Crystal & Symmetry & Functional & Result & lab value \\
\hline
RuO₂ (ruthenium dioxide) & #136 & DFT (r2SCAN) & volume 10.4 Å³ per atom & volume 10.45 Å³/atom (diffraction) \\
Sn4S4SeTe3 & Pm & r2SCAN+D3(BJ) & ρ_calc 5.170 g cm⁻³; average nearest-neighbor distance ⟨d_NN⟩ 2.560 Å; lattice parameter a 6.694 Å; lattice parameter b 4.097 Å; lattice constant c 12.47 Å; ∠(a, c) of the conventional cell 90.36 degrees & - \\